1. Hf3GeO8 in P2/m: HSE a-axis length 4.720 Å, lattice parameter b 3.156 Å, lattice parameter c 9.474 Å
2. CoPt8 in I4/mmm, No. 139: r²SCAN a-axis length 8.307 Å, lattice parameter c 3.898 Å, calculated density 20.00 g cm⁻³, mean NN distance 2.717 Å, closest atom–atom distance 2.699 Å
3. Cd2MgS6Zn3 in Cm, No. 8, Hg incorporated on the Zn sublattice (site 1 of 3), 1 in 9: r²SCAN a-axis length 14.70 Å, lattice parameter b 3.965 Å, lattice parameter c 9.511 Å, mean dopant–neighbour distance over the 4 closest atoms 2.559 Å, per-atom volume change ΔV/V0 1.538 %
4. YPt2B in P3212: r²SCAN a-axis length 5.328 Å, lattice parameter c 7.946 Å
5. Hg4SeTe3 in P-4m2: r²SCAN a-axis length 4.628 Å, lattice parameter c 12.75 Å
6. Cd3ZnSe2Te2 in Pm: r²SCAN a-axis length 7.241 Å, lattice parameter b 4.403 Å, lattice parameter c 7.596 Å
7. MnPdTe in R3m, V substituting for Mn, 1 in 8: GGA-PBEsol a-axis length 4.404 Å, lattice parameter c 10.75 Å, mean dopant–neighbour distance over the 4 closest atoms 2.746 Å, per-atom volume change ΔV/V0 0.080 %
8. Ca2MgNi4Sb3 in P-4m2, Mn substituting for Mg, 1 in 4: GGA-PBEsol a-axis length 4.260 Å, lattice parameter c 10.24 Å, mean dopant–neighbour distance over the 4 closest atoms 2.405 Å, per-atom volume change ΔV/V0 -0.838 %
9. FeB-type TiSi in Pnma, Sb substituting for Ti, 1 in 16: r²SCAN a-axis length 6.572 Å, lattice parameter b 3.661 Å, lattice parameter c 5.039 Å, mean dopant–neighbour distance over the 7 closest atoms 2.778 Å, per-atom volume change ΔV/V0 2.813 %
10. ZrS in P4/nmm, W substituting for Zr, 5% W: r²SCAN a-axis length 3.585 Å, lattice parameter c 5.665 Å, mean dopant–neighbour distance over the 6 closest atoms 2.641 Å, per-atom volume change ΔV/V0 1.031 %
11. GaKSe2 in C2/c, No. 15: HSE a-axis length 8.593 Å, lattice parameter b 10.82 Å, lattice parameter c 6.315 Å, calculated density 3.544 g cm⁻³, mean NN distance 2.656 Å, lattice parameter β (conventional cell) 121.7 degrees
12. Co2NbTi3 in P4/mmm, No. 123: r²SCAN a-axis length 2.999 Å, lattice parameter c 9.605 Å, calculated density 6.812 g cm⁻³, mean NN distance 2.612 Å, avg. distance from Nb to its 8 NNs 2.851 Å
13. Mo3Ta4W in Pmmm, No. 47: r²SCAN a-axis length 3.218 Å, lattice parameter b 4.551 Å, lattice parameter c 9.103 Å
14. orthorhombic LaGaO3 in Pnma, Se substituting for Ga, 1 in 8: HSE a-axis length 5.595 Å, lattice parameter b 7.803 Å, lattice parameter c 5.572 Å, mean dopant–neighbour distance over the 6 closest atoms 2.134 Å, per-atom volume change ΔV/V0 3.088 %
15. AgCu4Sn in F-43m: r²SCAN a-axis length 6.977 Å
16. 1T-vanadium diselenide in P-3m1, No. 164: r²SCAN+D3(BJ) a-axis length 3.404 Å, lattice parameter c 6.073 Å, calculated density 5.693 g cm⁻³, mean NN distance 2.490 Å, avg. distance from V to its 6 NNs 2.490 Å [observed: a = 3.358, c = 6.101 Å (1T polytype, 300 K, powder X-ray diffraction)]